Calculated properties

vdW-DF2 predicts that C30H15IN9 (space group P1) (at 2 GPa) (remark: doubtful: the cell isn't fully relaxed) has a V/N of 11.1 Å^3/atom. As measured, C30H15IN9 (P1) at ambient pressure has a volume of 12.48 Å³/atom (293 K, diffraction).